Formula, Space group, Case, Theory, Remark, Result, expt.
La4Al3, P6/mmm, -, r2SCAN, -, shear modulus 23 GPa; Young's modulus 59 GPa, -
Ca3In2O4 (calcium indium oxide), P-3m1, -, r2SCAN, -, density 4.64 g/cm³; energy above competing phases 109 meV/atom; cohesive energy 4.88 eV/atom, -
Li7V2O6F3, C2/m, -, "r²SCAN+U, quasi-harmonic to first order", -, mean linear thermal expansion at 300 K by r2SCAN+U 23.5 10⁻⁶/K; mean Grüneisen parameter at 300 K by r2SCAN+U 1.74; thermal pressure coefficient at 300 K by r2SCAN+U 6.53 MPa/K, -
K3V4O10(BO3), P3, -, HSEsol, -, formation energy -2.43 eV/atom, -
Na3LaTa4O12, Im-3, -, PBEsol, -, theoretical band gap 0.00 eV, -
In3SbSe2, I4/mmm, -, r²SCAN+rVV10, -, magnetic moment 0.00 μB/atom, -
Ag4HgP12 (silver mercury phosphide), P2_1/c, -, r2SCAN, -, bulk modulus 62 GPa, -
rock-salt LuTe, Fm-3m, -, "r²SCAN+rVV10, for the best-conducting or the mean polarisation", -, energy of the lowest plasmon for the best-conducting or the mean polarisation 2.66 eV, -
CrVO4 (chromium vanadium oxide), Pnc2, -, r²SCAN+U, -, density 4.73 g/cm³; energy above competing phases 33 meV/atom, -
intermetallic Na3BaCa3, P-6m2, start: r²SCAN, G0W0 from r²SCAN, -, lifetime of electrons at 2 eV by G0W0 2.9 fs; inelastic mean free path of electrons at 2 eV by G0W0 0.5 nm; lifetime of holes at 2 eV by G0W0 1.4 fs; inelastic mean free path of holes at 2 eV by G0W0 0.8 nm; inelastic mean free path of electrons at 5 eV by G0W0 0.2 nm, -
intermetallic Mg2Pb, Fm-3m, -, r2SCAN, -, theoretical least direct gap 0.68 eV, -
Na6Fe3(PO4)4, I-43d, -, r²SCAN+U, -, lowest optical vibration 45 cm⁻¹, -
Nb2CH2, Fdd2, -, r2SCAN, -, formation energy -0.35 eV/atom, -
BiMgCdAlTe2, P63mc, -, G0W0 from r²SCAN, -, "complexity factor of the holes by G0W0 3.5; hole mass by G0W0, in the lightest direction 0.10 mₑ; hole mass by G0W0, in the heaviest direction 16.38 mₑ; assured complexity factor of the holes by G0W0 3.5; assured density-of-states mass of the holes by G0W0 0.33 mₑ", -
MgCo6GaGe5 (magnesium cobalt gallium germanide), P-6m2, "double counting: fixed, bands: r2scan, kelvin: 600", r²SCAN+DMFT at 600 K with a fixed double counting, with mostly assumed scattering, paramagnet's electronic thermal conductivity at 600 K by DMFT 30.9 W/(m K), -
intermetallic LiZrRhSn, F-43m, -, "MPB, on r²SCAN+rVV10 with the gap of HSE06", -, least pitch of two waveguides at 1550 nm 798 nm, -
Ag2HfO3 (silver hafnium oxide), R3c, -, r2SCAN, -, volume 14.9 Å³/atom, -
Tm3Lu5O12, R-3, -, HSE06, 4f levels left out, theoretical least direct gap 5.40 eV; theoretical band gap with spin-orbit coupling 5.30 eV, -
K3MgP, P4/nmm, -, r2SCAN, -, density 1.33 g/cm³; energy above competing phases 46 meV/atom; cohesive energy 1.97 eV/atom; states at Fermi level 0.26 per eV per atom, -
Zn2Be11S12 (zinc beryllium sulfide), C2, -, HSE06, -, theoretical band gap 2.42 eV, -
Sc2TiO5 (scandium titanium oxide), Cmc2_1, (110) face, r2SCAN, -, ionization potential 6.41 eV, -
CS2, Cmce, (001) surface, r²SCAN+rVV10, -, ionization potential 6.51 eV, -
LiF (lithium fluoride), Fm-3m, -, r2SCAN, without LO-TO splitting, highest zone-center phonon 319 cm-1, highest zone-centre phonon 305.2 cm⁻¹
CrBO3, R-3c, temperature: 300, Boltzmann equation in r²SCAN, -, "mean width of the phonons, as a share of their frequency, at 300 K by the Boltzmann equation in r2SCAN 0.60 %; share of the lattice thermal conductivity that is tunnelling between modes at 300 K by the Boltzmann equation in r2SCAN 1.00 %", -
Sr2MgTeO6, C2/m, -, r2SCAN, -, "density-of-states mass of the electrons 0.45 mₑ; density-of-states mass of the holes 5.58 mₑ; electrons' least distance to the next band, among the states near their edge 1.66 eV; electron mass in the lightest direction 0.43 mₑ; electron mass in the heaviest direction 0.48 mₑ; distance from the electrons' edge to the other spin's 0.00 eV", -
Ca3Ge2Cl12, C2/m, -, r²SCAN+rVV10, -, density 2.31 g/cm³; energy above competing phases 28 meV/atom; cohesive energy 3.76 eV/atom, -
Li2BeSi5 (lithium beryllium silicide), P2_12_12_1, -, r2SCAN, -, shear modulus 43 GPa; Young's modulus 108 GPa, -
rhombohedral YOF, -, -, "r²SCAN, quasi-harmonic to first order", -, mean linear thermal expansion at 300 K by r2SCAN 11.7 10⁻⁶/K; mean linear thermal expansion from 300 to 1000 K by r2SCAN 13.0 10⁻⁶/K; mean Grüneisen parameter at 300 K by r2SCAN 1.91; thermal pressure coefficient at 300 K by r2SCAN 4.97 MPa/K; thermal expansion along a at 300 K by r2SCAN 9.6 10⁻⁶/K; thermal expansion along b at 300 K by r2SCAN 9.6 10⁻⁶/K, -
K2V4O10(TeO3), P1, -, "HSE06, on the structure from HSEsol", -, electronic permittivity in HSE06 3.10, -
Sr3LaGe4O12, Im-3m, -, r²SCAN+rVV10, -, density 6.44 g/cm³; energy above competing phases 73 meV/atom; cohesive energy 5.60 eV/atom; states at Fermi level 0.04 per eV per atom, -
BeAlBS4, I-4, "temperature: 300, grain: 20", "Boltzmann equation in PET-MAD, on a structure that the potential relaxed and DFT didn't", -, mean lattice thermal conductivity in grains of 20 nm at 300 K by the Boltzmann equation in a learned potential 6.15 W/(m K), -
As4S3, P2_13, "temperature: 600, bands: hse06, doping: 21", r²SCAN's bands fitted to HSE06's (with spin-orbit coupling), -, "band gap of the bands used, in HSE06 with spin-orbit coupling, negative for an overlap 3.17 eV", -